DFT results

Calculations on MgGeN2 (space group R3m) (ε_biax = +1.5% in the (0001) plane, all other strains zero) with PBE (remark: doubtful: the gap is so narrow that the bands may be crossed or inverted) yield a computed band gap of 0.12 eV. In experiments on MgGeN2 (Pna21), the band gap is 4.28 eV (film, optical transmittance).
Calculations on Na2Bi2S3Se (space group Imm2) with LDA (remark: doubtful: the k-points may have missed a band edge, or a crossing of bands) yield a computed band gap of 0.49 eV.
Calculations on TiMoPt3Co3 (space group P-4m2) (in the TiMoRu3Co3 lattice) with revTPSS yield a computed band gap of 0.00 eV.
With HSE06, we obtain for cubic PbHfO3 (space group Pm-3m) a computed band gap of 3.51 eV. In the lab, PbHfO3 (perovskite, Pbam) shows a band gap of 3.4 eV (optical measurement).
Calculations on TiO2 (space group P3_221) with HSE06 yield a computed band gap of 4.99 eV. When TiO2 (phase not stated) is measured, the band gap is 3.0 eV (bulk).
With RPBE, we obtain for HfZrWC (space group P-6m2) (-3% uniaxial strain along [0001]) a computed band gap of 0.00 eV.
Calculations on TlInS3 (space group R3m) (+2% (0001) biaxial strain) with r²SCAN+rVV10 (remark: doubtful: so small a gap may close between the k-points) yield a computed band gap of 0.10 eV.
Calculations on YAlO3 (space group R-3c) with HSE06@PBE yield a computed band gap of 7.04 eV.
Calculations on monoclinic GaAlO3 with PBE0@PBE yield a computed band gap of 6.03 eV. Experimentally, GaAlO3 (alloy, R-3c) has a band gap of 6.45 eV (film, XPS energy-loss onset).
Calculations on SnSSe (space group P-3m1) with GW (G0W0 from PBE) yield a computed band gap of 1.33 eV. In the lab, SnSSe (alloy, P-3m1) shows a band gap of 1.59 eV (nanostructure, diffuse reflectance).
With HSE06@PBE, we obtain for GeBi2Sb2Te7 (space group P3m1) (ε_biax = +3% in the (0001) plane, all other strains zero) (remark: doubtful: the step to a band edge, which was taken from another method's bands, may not hold here) a computed band gap of 0.46 eV.
With PBE, we obtain for Pb2HfTiO6 (space group P4/mmm) a computed band gap of 1.57 eV.